{"formula": "wurtzite InN", "sg": "P6₃mc", "case": "+0.75% [1-100] uniaxial strain", "experiment": "InN (F-43m): highest zone-centre phonon = 457 cm⁻¹ (film, Raman scattering)", "xc": "GFN1-xTB (tight binding)", "remark": "without LO-TO splitting", "ω_max(Γ) [1/cm]": 431}
{"formula": "PtS₂ (platinum sulfide)", "sg": "P-3m1", "experiment": "PtS2 (P-3m1): highest zone-centre phonon = 343 cm⁻¹ (film, Raman)", "xc": "PET-OMat-S+D3(BJ) (machine-learned potential)", "remark": "without LO-TO splitting", "ω_max(Γ) [1/cm]": 340}